Computed values

With DFT (r2SCAN), we obtain for BaCaMg2Bi4 [#74] a lattice constant a of 6.544 angstrom, a lattice parameter b of 6.596 angstrom, a c of 24.18 angstrom, a crystallographic density Dx of 6.757 g/cm3 and a ⟨dNN⟩ of 3.149 angstrom. Calculations on AgMnTiS4 [#74] (biaxial ε∥ = -1.5%, (001) plane) with PBEsol+DMFT yield a maximum dynamically screened moment of a d shell in the paramagnetic state of 3.839 Bohr magnetons and a largest instantaneous d-shell magnetic moment of 3.966 Bohr magnetons. Calculations on Ga3AlSe3S [#156] (biaxial ε∥ = +0.75%, (0001) plane) with DFT (LDA) yield a calculated Eg^dir of 0.967 eV. With r2SCAN+D3(BJ)-ATM, we obtain for C28H12F4N4O2S2 [#2] (P = 1 GPa) (remark: doubtful) a hole effective mass (harmonic mean over directions) of 1.295 m_e. With r2SCAN+rVV10, we obtain for C6H10Cl4N4Pd [#2] a heat of formation of -0.28 eV per atom. Calculations on LaLu2TaO7 [#63] (biaxial ε∥ = +1.5%, (001) plane) with hybrid DFT (HSE06) yield a calculated electronic band gap of 5.10 eV. Calculations on Rh4CuZnGa2 [#123] (P4/mmm ordering, 100% unlike pairs) with DFT (r2SCAN) yield a lattice constant a of 4.218 angstrom, a c of 5.959 angstrom, a crystallographic density Dx of 10.65 g/cm3 and a ⟨dNN⟩ of 2.581 angstrom. With MS-B86bl, we obtain for Cs4Mg2Cd2Sb3As [#42] (P = 1.5 GPa) a calculated Eg^dir of 0.559 eV. With DFT (PBEsol), we obtain for ScInS2 [#164] a DOS within ~0.2 eV of EF of 0.085 states/eV per atom, an isotropic shear modulus μ (Hill approximation) of 23.00 GPa, an aggregate Young's modulus Y (VRH) of 60.27 GPa, a c11 of 91.60 GPa, a c12 of 29.61 GPa and a c13 of 30.86 GPa. With CHGNet 0.3.0 (machine-learned potential), we obtain for scandium phosphide [#187] an atomic volume of 19.9 A^3/atom. In experiments on ScP (Fm-3m), the volume is 18.74 Å³/atom (diffraction). Calculations on Hf2Ni3CuAl2 [#156] with SevenNet-0 (machine-learned potential) yield a lowest ω_opt(Γ) (< 0 if imaginary) of 71.34 cm⁻¹. With rVV10, we obtain for C26H12Se8 [#2] (lattice fixed to that of C26H12S8) (remark: doubtful) an average electron effective mass of 2.86 m_e.